Computed values

According to r2SCAN-L, Cs3RbSn4Bi2Sb2 (Cm) (1 + 1 superlattice) (remark: doubtful: it includes the strain energy of another functional's geometry) has an enthalpy of formation of -0.4 eV/atom.

At the MVS level, Ag$_2$AlFeS$_4$ (I$\bar{4}$, #82) shows a computed electronic band gap of 0.3 eV.

At the PBEsol level, Hf$_2$Zr$_3$Rh (R$\bar{3}$m, #166) shows a density of states N(E) averaged over approximately E$_F$ ± 0.4 eV of 1.105 states/eV per atom.

According to HSE06, ZrTiCo$_4$ (F$\bar{4}$3m, #216) has an enthalpy of formation of 0.3 eV/atom.

At the HSE06+D3(BJ) level, TaNbS$_4$ (P$\bar{3}$m1, #164) (superlattice with a 4 + 4 repeat) shows a computed electronic band gap of 0.0 eV.

At the r²SCAN level, SnGeS$_4$ (I$\bar{4}$, #82) (superlattice with a 1 + 1 repeat) shows an orientationally averaged effective hole mass (harmonic average) of 0.670 m_0, a Hill shear modulus of 11.61 GPa, a Young's modulus (Voigt–Reuss–Hill average) of 29.03 GPa, a Poisson's ratio (Hill) of 0.251, a longitudinal sound speed in the polycrystalline material of 3.225 km s⁻¹ and an aggregate shear-wave velocity V$_S$ of 1.861 km s⁻¹.

According to PBEsol, Fe$_2$CoNi$_2$Ir$_7$ (Cmmm, #65) (superlattice with a 1 + 1 repeat) has a mean nearest-neighbour (NN) distance of nickel for a coordination number of 12 of 2.594 Å.

At the r²SCAN level, BaSrMgZnN (Pmmm, #47) (superlattice with a 3 + 3 repeat) shows a density of states N(E) averaged over approximately E$_F$ ± 0.4 eV of 0.642 states/eV per atom.

At the LDA level, BaCaSi$_4$ (P6/mmm, #191) (superlattice with a 1 + 1 repeat) shows a V/N of 21 Å3/atom.

At the r²SCAN level, NaCuBrI (P3m1, #156) shows a V/N of 31 Å3/atom.

According to PBEsol, USbTe (P4/nmm, #129) has a net spin moment of 0.8 Bohr magnetons per atom. In the lab, it shows a saturation moment per atom of 0.6433 μB (2 K, vibrating-sample magnetometry).

At the PET-OMat-S (machine-learned potential) level, Ta$_2$VFe (P4/mmm, #123) shows an enthalpy of formation of -0.1 eV/atom.